GaAs, 2D form | r2SCAN+D4 | theoretical VBM–CBM gap: 0.71 eV
ε-InSe (P-6m2) | r2SCAN+D4 | theoretical VBM–CBM gap: 0.84 eV; vs experiment: band gap 1.31 eV (4 K, near-band-edge photoluminescence peak)
Al2PAs (R3m) | PBE+D3 | theoretical VBM–CBM gap: 1.32 eV
Co2MnSb (Fm-3m), on the lattice of Co2MnGa | GGA-PBEsol | theoretical VBM–CBM gap: 0.00 eV
Y₂SSe₂ (P-6m2), +2% biaxial strain in the (0001) plane | HSE06@PBE | theoretical VBM–CBM gap: 1.89 eV
FeCo3 (C2/m) | LDA | theoretical VBM–CBM gap: 0.00 eV
In2GaAlN4 (P1), P1 order with 67% unlike pairs | GGA-PBEsol | theoretical VBM–CBM gap: 0.53 eV
TiZrSn₂O₆ (Pmm2), +3% uniaxial strain along [010] | r²SCAN | theoretical VBM–CBM gap: 1.80 eV
AlGaPSb (Pmm2), -2% biaxial strain in the (010) plane | PBE0 | theoretical VBM–CBM gap: 1.69 eV
cubic PbCsBr₃ (Pm-3m) | GW (G0W0@PBE) | theoretical VBM–CBM gap: 2.37 eV
trigonal Ge₂Sb₂Te₅, -1.6% biaxial strain in the (0001) plane | HSE06@PBE | theoretical VBM–CBM gap: 0.58 eV; vs experiment: unstrained Ge2Sb2Te5 (hexagonal, P-3m1): optical gap 0.5 eV
AlGa₂InSb₄ (Cm) | HSE06@PBE | theoretical VBM–CBM gap: 0.80 eV
InLiF₄ (R-3m), at 2.5 GPa | GGA-PBE | theoretical VBM–CBM gap: 3.89 eV
beta-Si₃N₄, -0.8% biaxial strain in the (0001) plane | GFN1-xTB (tight binding) | theoretical VBM–CBM gap: 5.07 eV; vs experiment: unstrained Si3N4 (amorphous): band gap 5.0 eV (298 K)
half-Heusler NiHoSb | HSE03 | theoretical VBM–CBM gap: 0.00 eV; vs experiment: band gap 0.15 eV (thermal activation gap)
BeKN (Cmce) | HSEsol | theoretical VBM–CBM gap: 2.67 eV
Ruddlesden–Popper Co₂Sr₃O₅Cl₂, +0.75% uniaxial strain along [110] | PBE+D3(BJ) | theoretical VBM–CBM gap: 0.00 eV
α-MoHg₂O₄ | LDA | theoretical VBM–CBM gap: 1.49 eV
Al₅CoTaTi (P4/mmm) | GGA-PBE | theoretical VBM–CBM gap: 0.00 eV
NiPtSi₂ (Pmc2₁), at 15 GPa | GGA-PBE | theoretical VBM–CBM gap: 0.00 eV
Cr₂PI (Pmn2₁), +2% uniaxial strain along [001] | LDA | theoretical VBM–CBM gap: 0.00 eV
AlInSc₂O₆ (R3) | r²SCAN | theoretical VBM–CBM gap: 4.53 eV
Pb₂SiSe₄ (P2₁/c) | HSE06@PBE | theoretical VBM–CBM gap: 2.02 eV
OsZnSrO₄ (I4mm) | HSE06 | theoretical VBM–CBM gap: 0.00 eV
W₃S₄Se₂, 2D form | WC | theoretical VBM–CBM gap: 1.86 eV
4H-ZnS, -0.8% biaxial strain in the (0001) plane | GGA-PBE | theoretical VBM–CBM gap: 2.05 eV; vs experiment: unstrained ZnS (4H, P63mc): band gap 3.85 eV
Cd₃S₂Se (P3m1), +1% uniaxial strain along [0001] | HSE06@PBE | theoretical VBM–CBM gap: 1.43 eV
GeIn₂S₂Te₂ (Imm2), on the lattice of GeAs2S2Te2 | GGA-PBE | theoretical VBM–CBM gap: 0.00 eV
2H β-GaSe, -2.25% biaxial strain in the (0001) plane | LDA | theoretical VBM–CBM gap: 1.01 eV; vs experiment: unstrained GaSe (hexagonal, P63/mmc): band gap 2.09 eV
zinc-blende BP | LDA | theoretical VBM–CBM gap: 1.21 eV; vs experiment: band gap 2.1 eV (zincblende, 300 K)
h-BN (P63/mmc), +2% uniaxial strain along [11-20] | GW (G0W0@PBE) | theoretical VBM–CBM gap: 4.99 eV; vs experiment: unstrained BN (hexagonal, P63/mmc): band gap 5.9 eV (direct)
NiCoFe₂ (Fm-3m), at 6 GPa | rVV10 | theoretical VBM–CBM gap: 0.00 eV